* orthorhombic La2NiO4 (space group Fmmm): r²SCAN calculated Eg 1.2 eV [observed: La2NiO4 (Cmce): band gap 4.0 eV (charge-transfer gap from optical and X-ray absorption spectra)]
* Ga5InAsSb5 (space group Pmm2): GGA-PBEsol ΔHf -0.1 eV/atom